DFT-r2SCAN gives sodium metaaluminate (NaAlO₂) (space group P4₁2₁2) a ΔEf of -2.83 eV per atom. Measurements on NaAlO2 (Pna21) find a formation enthalpy of -1137.3 kJ/mol (298 K).
r2SCAN+rVV10 predicts that the (105) facet of yttrium oxytelluride (Y₂O₂Te) (space group I4/mmm) has a surface energy γ of 1.01 J/m².
G₀W₀@r2SCAN (with r2SCAN's spin-orbit coupling added) predicts that ZnBe₄Se₄S (space group P2₁) has a computed minimum direct band gap (G0W0+SOC) of 4.95 eV and a computed ΔEg (direct minus fundamental, SOC-corrected G0W0) of 0.23 eV.
GW (G₀W₀@r2SCAN) gives potassium niobium selenide (KNbSe₂) (space group P6₃/mmc) (start: r²SCAN) a computed band gap of 1.10 eV.
DFT-r2SCAN predicts that Al₂Ge₂O₇ (space group P-1) has a rigidity modulus of 138 GPa and an elastic modulus (E) of 347 GPa.
DFT-r2SCAN predicts that the (210) surface of TcP (space group Pnma) has a vacuum work function of 4.64 eV.
r2SCAN, without spin-orbit coupling, at 300 K predicts that neodymium aluminate perovskite (space group R-3c) has an electron density-of-states effective mass of 1.56 m_e and a hole density-of-states effective mass of 5.52 m_e.
DFT-PBEsol gives Ni3GeTe2 (space group P63/mmc) a rigidity modulus of 24 GPa and an elastic modulus (E) of 63 GPa.
DFT-r2SCAN gives CaCu5-type ThCo₅ (spin-unpolarized) a volume per atom of 13.3 Å³/atom. In the lab, ThCo5 (P6/mmm) shows a volume of 14.43 Å³/atom (diffraction).
DFT-r2SCAN gives the (100) facet of PaCoSn intermetallic (space group F-43m) (spin-unpolarized) a vacuum work function of 3.65 eV.
DFT-PBEsol predicts that the (111) facet of niobium nickel silicide (NbNi₆Si) (space group Pm-3m) (spin-unpolarized) has a surface energy γ of 2.13 J/m².
DFT-r2SCAN predicts that La₃N₄H₃ (space group R3m) has a net magnetization of 0.00 μB/atom.